formula  symmetry  system  method  remark  result  observed
AgGaS2  R-3m, #166  -  RPA@r2SCAN  -  formation energy from the elements -0.57 eV atom⁻¹  AgGaS2 (I-42d): formation enthalpy -302.8 kJ/mol (298 K, EMF)
Y6Ge3Se2S  C2/m  -  r²SCAN  -  D(E) averaged from about 0.4 eV below to about 0.4 eV above EF 0.216 states/eV per atom; maximum phonon frequency at Γ (simulation cell) 220.5 cm^-1; excess enthalpy over a mechanical mixture of R-3m Y2GeSe and R-3m Y2GeS 3.686 meV atom⁻¹  -
Cs3ReO4  I-42m, #121  -  DFT-LDA  -  Debye temperature (elastic) 172.6 K  -
YBS3  C2/m, #12  (001) in-plane biaxial strain of +2.25%  WC  -  computed band-gap energy 1.29 eV  -
HfTiAg  P4/nmm, #129  -  PBEsol+DMFT  -  maximum dynamically screened moment of a d shell in the paramagnetic state 0.181 Bohr magnetons; largest instantaneous d-shell moment m_inst 1.656 Bohr magnetons; QP mass enhancement 1.132  -
cubic TiS2  -  (110) in-plane biaxial strain of -0.75%  r²SCAN  without LO-TO splitting  top zone-centre optical mode 386 cm^-1  -
K2PdS2  Immm, #71  -  GGA-PBEsol  -  lowest zone-center optical phonon frequency (negative if imaginary) 86.34 cm^-1; ε∞ (isotropic average) 5.777; direction-averaged n(0) 2.404  -
BaMg2AgAl  I4mm, #107  -  HSE  -  computed band-gap energy 0.00 eV  -
BC8 Si  -  (111) in-plane biaxial strain of +1%  GFN1-xTB (tight binding)  -  strain energy 1.591 meV atom⁻¹; mean in-plane stress σ∥ (positive = tensile) 1.238 GPa  -
Cd4Hg2STe5  P3m1, #156  -  DFT-LDA  doubtful: it includes the strain energy of another functional's geometry  formation energy from the elements -0.28 eV atom⁻¹  -
Sc2In3Ga3N8  P3m1, #156  -  Hartree-Fock  -  lowest zone-center optical phonon frequency (negative if imaginary) 50.56 cm^-1  -
CsCl-type BaTe  -  (001) in-plane biaxial strain of -1.5%  GGA-PBEsol  without LO-TO splitting  top zone-centre optical mode 79 cm^-1  -
MgCu2SiS2TeSe  P1, #1  -  WC  -  formation energy from the elements -0.54 eV atom⁻¹  -
Fe9Zn2Cd  Cmmm  -  r²SCAN  doubtful: it includes the strain energy of another functional's geometry  formation energy from the elements 0.30 eV atom⁻¹  -
Fe3Ge  Pm-3m  -1% uniaxial strain along [111]  SevenNet-0 (machine-learned potential)  -  atomic volume 12.1 Å³ per atom  unstrained Fe3Ge (P63/mmc): volume 12.21 Å³/atom (diffraction)
CuZnAs  P6_3mc, #186  (11-20) in-plane biaxial strain of +1.6%  r²SCAN  -  D(E) averaged from about 0.2 eV below to about 0.2 eV above EF 0.058 states/eV per atom; strain energy 3.215 meV atom⁻¹; mean in-plane stress σ∥ (positive = tensile) 1.791 GPa  -
AlRhF6  R-3, #148  ε_[1-100] = -1.5%, uniaxial  HSE  -  computed band-gap energy 4.39 eV  -
InGa2AlSb4  I-4, #82  -  HSE  -  computed band-gap energy 0.94 eV  -
BaCdPt2Al  I-4m2, #119  using the BaCdPt2In cell parameters  HSEsol  -  D(E) averaged from about 0.2 eV below to about 0.2 eV above EF 0.385 states/eV per atom  -
WC-type ZrS  -  (10-10) in-plane biaxial strain of -2%  DFT-LDA  without LO-TO splitting  top zone-centre optical mode 358 cm^-1  -
CdHgIn2F10  P-1, #2  -  r²SCAN  without LO-TO splitting  top zone-centre optical mode 555 cm^-1  -
CsGaTe2  C2/c, #15  -  DFT-LDA  -  atomic volume 35.9 Å³ per atom  -
LaNi4Si  Cmmm, #65  -  DFT-LDA  -  D(E) averaged from about 0.4 eV below to about 0.4 eV above EF 0.613 states/eV per atom  -
AgCuCdGeSe2S2  C2  -  GGA-PBEsol  -  Voigt–Reuss–Hill shear modulus 20.74 GPa; aggregate Young's modulus Y (VRH) 56.36 GPa; maximum phonon frequency at Γ (simulation cell) 335.5 cm^-1; excess enthalpy over a mechanical mixture of I-4 AgCuCdGeSe4 and I-4 AgCuCdGeS4 5.245 meV atom⁻¹; Poisson's ratio from the Hill-averaged bulk and shear moduli 0.358; polycrystalline P-wave velocity 4.182 km s⁻¹  -